## Bi2Te (space group P-3m1, trigonal)
LDA results
V/N: 33.2 Å^3/atom

## InNO3 (space group R3m, rhombohedral), at the lattice parameters of AgNO3
PBEsol results
mean nearest-neighbour distance: 1.531 Å
average distance from the In site to its 6 nearest neighbors: 2.636 Å

## InGa2Sb2As (space group Imm2, orthorhombic)
RPBE results
V/N: 31.4 Å^3/atom

## Cd4MnTe5 (space group Imm2, orthorhombic)
LDA+U results
maximum site-projected spin moment: 4.518 μB

## MgCdSn2O4 (space group Pm)
PBE results
V/N: 17.4 Å^3/atom

## MgCoCu2 (space group P-42m)
PBE results
magnetic moment per atom: 0.00 Bohr magnetons per atom

## HfZrN2 (space group P-6m2, hexagonal), -2% axial strain in the [0001] direction
r2SCAN results
calculated Eg: 0.00 eV

## NiFe (space group C2/m, monoclinic), -1.5% (100) biaxial strain
LDA results
magnetic moment per atom: 1.61 Bohr magnetons per atom
experiment: unstrained Fe0.5Ni0.5 (alloy, Fm-3m): saturation moment per atom 1.65 μB (magnetisation)